monoclinic Sc3ZrO (space group Cm) / Meep, on r2SCAN / wire-grid extinction ratio at 248 nm 20.6 dB / wire-grid transmittance at 248 nm 43 %
orthorhombic GaCl2 (digallium tetrachloride) (space group Pnna) / r2SCANh (remark: without LO-TO splitting) / top optical phonon 383 cm-1
L12 MnPt3 (space group Pm-3m) / r2SCAN, with independent particles / film's extinction coefficient k at 365 nm 3.42 / film's refractive index n at 365 nm 1.94
monoclinic CaBi2Se4 (space group Pm), NSP calculation / r2SCAN meta-GGA / calculated least direct gap 0.89 eV
cubic Mg3ZnO4 (space group Pm-3m) / Boltzmann equation in r2SCAN / share of the lattice thermal conductivity that is tunnelling between modes at 300 K by the Boltzmann equation in r2SCAN 2.71 % / ratio of the best direction's lattice thermal conductivity to the worst's at 300 K by the Boltzmann equation in r2SCAN 1.00 / lattice thermal conductivity in its worst direction at 300 K by the Boltzmann equation in r2SCAN 22.95 W/(m K) / mean width of the phonons, as a share of their frequency, at 300 K by the Boltzmann equation in r2SCAN 1.51 % / mean lattice thermal conductivity at 300 K by the Boltzmann equation in r2SCAN 22.95 W/(m K)
TmTa3C4 (space group Cmmm) / r2SCAN meta-GGA / volume 11.8 Å³/atom
stannite-type copper iron tin selenide / HSE06 hybrid DFT / calculated band gap 1.03 eV; vs expt.: Cu2FeSnSe4 (I-42m): band gap 1.1 eV (film, optical transmission)
rutile germanium oxide (space group P4_2/mnm) / HSE06 hybrid DFT / lattice thermal conductivity along a at 300 K by the Boltzmann equation in HSE06 38.25 W/(m K) / lattice thermal conductivity along b at 300 K by the Boltzmann equation in HSE06 38.25 W/(m K) / lattice thermal conductivity along c at 300 K by the Boltzmann equation in HSE06 62.70 W/(m K) / free path beyond which half of the heat is carried at 300 K by the Boltzmann equation in HSE06 63.0 nm / mean lattice thermal conductivity with one isotope of each element at 300 K by the Boltzmann equation in HSE06 48.86 W/(m K) / share of the heat-carrying phonons' scattering that is by four-phonon collisions at 300 K by the Boltzmann equation in HSE06 2.6 %; vs expt.: GeO2 (P42/mnm): thermal conductivity 52.9 W/(m K) (film, 1100 nm, along c, 300 K, time-domain thermoreflectance)
monoclinic GeTeSe (space group P2_1/m) / Boltzmann equation in r2SCAN+rVV10 (remark: without scattering by electrons) / ratio of the best direction's lattice thermal conductivity to the worst's at 300 K by the Boltzmann equation in r2SCAN 4.57 / lattice thermal conductivity in r2SCAN with dispersion forces at 300 K in the worst direction 0.638 W/(m K) / mean lattice thermal conductivity at 300 K by the Boltzmann equation in r2SCAN 1.55 W/(m K)
orthorhombic Hf2ZrN4 (space group Pnma) / r2SCAN meta-GGA / shear modulus 129 GPa / Young's modulus 327 GPa
CaTl3 (space group Pm-3m) / Eliashberg theory (on r2SCAN's linear response, with PBEsol's spin-orbit correction) / product of λ and the phonons' mean square energy 31 meV² / logarithmic mean energy of the phonons that couple in r2SCAN, with any correction for spin-orbit coupling 5.5 meV
trigonal GdGaCl (space group P-3m1) / HSE06 hybrid DFT / calculated least direct gap 0.45 eV
Ba2HfO4 (space group I4/mmm) / r2SCAN+rVV10 / bulk modulus 124 GPa
half-Heusler MgCuSb, (110) surface / r2SCAN meta-GGA / work function 3.92 eV
monoclinic Pt5Ag7 (space group Pm) / r2SCAN+D4, for the best-conducting or the mean polarisation (remark: above a zero of ε1 at 6.99 eV that is too damped to count) / energy of the lowest plasmon for the best-conducting or the mean polarisation 22.76 eV
chalcopyrite copper aluminum selenide, temperature: 300, mass of: Se, mass: 127.6 / Boltzmann equation in r2SCAN, with Se's mass set to 127.6 / mean lattice thermal conductivity at 300 K by the Boltzmann equation in r2SCAN, with one element's mass changed 7.36 W/(m K) / lattice thermal conductivity in its best direction at 300 K by the Boltzmann equation in r2SCAN, with one element's mass changed 7.61 W/(m K) / lattice thermal conductivity in its worst direction at 300 K by the Boltzmann equation in r2SCAN, with one element's mass changed 7.23 W/(m K) / ratio of the best direction's lattice thermal conductivity to the worst's at 300 K by the Boltzmann equation in r2SCAN, with one element's mass changed 1.05 / mean lattice thermal conductivity with one isotope of each element at 300 K by the Boltzmann equation in r2SCAN, with one element's mass changed 7.48 W/(m K) / mean width of the phonons, as a share of their frequency, at 300 K by the Boltzmann equation in r2SCAN, with one element's mass changed 1.34 %
orthorhombic ScGe2 (scandium digermanide) (space group Cmcm), (061) surface / DFT-LDA / surface energy 1.31 J/m2
orthorhombic CuMg2InSe4 (space group Pmn2_1), temperature: 300 / Boltzmann equation in r2SCAN / mean lattice thermal conductivity at 300 K by the Boltzmann equation in r2SCAN 5.18 W/(m K) / lattice thermal conductivity in r2SCAN at 300 K in the worst direction 4.60 W/(m K) / ratio of the lattice thermal conductivity in r2SCAN at 300 K in the best direction to that in the worst 1.2 / mean width of the phonons, as a share of their frequency, in r2SCAN at 300 K 1.5 % / share of the lattice thermal conductivity that is tunnelling between modes at 300 K by the Boltzmann equation in r2SCAN 2.00 %
ilmenite-type magnesium metagermanate / HSE06 hybrid DFT (remark: or more) / least vertical distance from the electrons' band to the next, near its edge, in HSE06 3 eV
Sc2Ni2In (space group P4/mbm) / PBEsol with the coupling to phonons / Sommerfeld coefficient γ 7.70 mJ/(mol K²)
triclinic Cu2ZnSiSeS3 (space group P1) / HSE06 hybrid DFT / calculated least direct gap 2.68 eV / density 4.30 g/cm³ / energy above competing phases 6 meV/atom
tetragonal MgZnS2 (space group P-4m2) / Boltzmann equation in r2SCAN+rVV10 / share of the lattice thermal conductivity that is tunnelling between modes at 300 K by the Boltzmann equation in r2SCAN 1.00 % / ratio of the best direction's lattice thermal conductivity to the worst's at 300 K by the Boltzmann equation in r2SCAN 1.24 / lattice thermal conductivity in its worst direction at 300 K by the Boltzmann equation in r2SCAN 15.45 W/(m K) / mean width of the phonons, as a share of their frequency, at 300 K by the Boltzmann equation in r2SCAN 1.00 % / mean lattice thermal conductivity in r2SCAN with dispersion forces at 300 K 17.9 W/(m K)
tetragonal Ti2NbO6 (space group P4_2/mnm) / G₀W₀@r2SCAN / narrowing of the bands at the Fermi level by G0W0 from r2SCAN 7 % / occupied bandwidth by G0W0 from r2SCAN 0.34 eV / quasiparticle weight Z at the Fermi level by G0W0 from r2SCAN 0.532
LaSnO (space group P4/nmm) / r2SCAN+rVV10 / bulk modulus 70 GPa
hexagonal KBaSb (space group P-62m) / derived from AMSET without the carriers' screening of phonons (r2SCAN's bands fitted to HSE06's, with spin-orbit coupling), and from the phonons' Boltzmann equation (r2SCAN+rVV10) / peak figure of merit with holes at 900 K for the lattice scaled from 300 K 0.446
tetragonal Li2BaTe2 (space group I4/mmm) / an independent-particle absorption spectrum (r2SCAN+rVV10, shifted to HSE06's gap) / limiting solar efficiency of a film 30 nm thick 3.12 % / calculated height of the onset of absorption above the band gap 0.36 eV / birefringence at 589 nm 0.059 / refractive index at 589 nm 2.66
chalcopyrite copper aluminium ditelluride / r2SCAN+rVV10 / density 5.30 g/cm³ / energy above competing phases -33 meV/atom / cohesive energy 3.60 eV/atom; vs expt.: density 5.47 g/cm³ (chalcopyrite, 298 K)
trigonal Sr3Ga3TaSi2O14 (strontium tantalum gallium silicate) (space group P321) / a learned potential, harmonic, on a structure that the potential relaxed and DFT didn't / lowest optical phonon at Γ (negative if imaginary) by a learned potential 67 cm⁻¹ / highest phonon at Γ without the LO shift by a learned potential 1011 cm⁻¹ / lowest phonon among the waves that double the cell (negative if imaginary) by a learned potential 55 cm⁻¹ / most imaginary phonon (negative, or 0 if there is none) by a learned potential 0 cm⁻¹ / top of the phonon spectrum by a learned potential 1057 cm⁻¹ / mean phonon frequency by a learned potential 404 cm⁻¹
cubic Sc2InAl (space group Fm-3m) / r2SCAN meta-GGA / shear modulus 33 GPa / Young's modulus 86 GPa
Ag2CdSiTe3S (space group P1) / r2SCAN meta-GGA / calculated Kane energy of the transition across the least direct gap 2.63 eV
tetragonal CuAlBr4 (cuprous aluminum tetrabromide) (space group P-42c) / HSE06 hybrid DFT / calculated least direct gap 4.09 eV; vs expt.: optical gap 4.39 eV (powder, diffuse reflectance onset)
hexagonal Sc5Ge3 (space group P6_3/mcm) / r2SCAN meta-GGA / product of λ and the phonons' mean square energy in r2SCAN, with any correction for spin-orbit coupling 122 meV² / logarithmic mean energy of the phonons that couple in r2SCAN, with any correction for spin-orbit coupling 20.1 meV